Q: What does PBEsol give for Ni2Cu4SnSb7 (Pm)?
A: The ΔH_f is -0.02 eV/atom.

Q: What does GLLB-SC give for hexagonal MgCdZnSe₃ (No. 186) (at 1.5 gigapascals)?
A: The conduction-band effective mass is 0.14 m₀.

Q: What does HSE03 give for tetragonal antimony oxychloride (No. 129)?
A: The computed smallest direct gap is 3.609 eV and the median optical excitation energy is 6.647 eV.

Task: estimate the PBEsol result for tetragonal Co₃Rh₅ (No. 123) (keeping the Co₃Pt₅ lattice).
Answer: ⟨d_NN⟩ 2.630 angstrom and average of the 12 shortest interatomic distances from the Rh site 2.682 angstrom

Q: What does vdW-DF-cx give for trigonal InGaP₂ (No. 156) (+1.5% isotropic strain within the (0001) plane)?
A: The conduction-band effective mass is 0.08 m₀.
Experiment gives InGaP2 (alloy, F-43m) an electron mass of 0.092 m_e (film, optically detected cyclotron resonance).

Task: estimate the HSE06 result for monoclinic RbK₂Ag₃C₆ (No. 12).
Answer: ΔH_f 0.33 eV/atom

Task: estimate the PBEsol result for tetragonal Bi₂Se₂Te (No. 139).
Answer: computed bandgap energy 0.00 eV
Experimentally, Bi2Se2Te (alloy, R-3m) has a band gap of 0.25 eV (ARPES at 10-80 K).

Q: What does HISS give for hexagonal NbMnAl (No. 194) (moments aligned ferromagnetically)?
A: The density of electronic states g(E) within roughly 0.4 eV on either side of the Fermi level is 0.408 states/eV per atom, the spin polarisation near the Fermi level is 17.81 % and the max. atomic spin moment m_s is 4.190 μ_B.